Calculated properties

| Compound | Symmetry | System | Theory | Remark | Volume [Å³ per atom] | experiment |
|---|---|---|---|---|---|---|
| monoclinic In₃Ga₂P₄Sb | No. 8 | - | r²SCAN | - | 25.1 | - |
| Zn | R-3m | - | r2SCAN+SOC | - | 14.8 | Zn (P63/mmc): volume = 15.21 Å³/atom (diffraction) |
| monoclinic Zr₂CoNi | No. 11 | under biaxial strain of -1% in the (001) plane | HSE | - | 16.0 | - |
| YNi2Ga | R-3m | - | HSE | - | 16.5 | - |
| monoclinic K₂NaN₉ | No. 12 | - | vdW-DF3-opt2 | - | 17.3 | - |
| W3TiN4 | P3m1 | - | r²SCAN | - | 11.8 | - |
| tetragonal TiCo₂Pt | No. 123 | under biaxial strain of -1.5% in the (001) plane | mBEEF | doubtful | 12.6 | - |
| rhombohedral In₂Al₃Sb₄As | No. 160 | - | GGA-PBEsol | - | 30.0 | - |
| orthorhombic RbKAuP | No. 40 | - | r²SCAN | - | 29.7 | - |
| orthorhombic Zr₂NbCo₂ | No. 71 | - | GGA-PBEsol | - | 16.4 | - |
| In2Ga2Al2Sb5As | P1 | - | HSE | - | 29.8 | - |
| tetragonal Ga₂AlAsSb₂ | No. 119 | -3% [110] uniaxial strain | r²SCAN | - | 21.7 | - |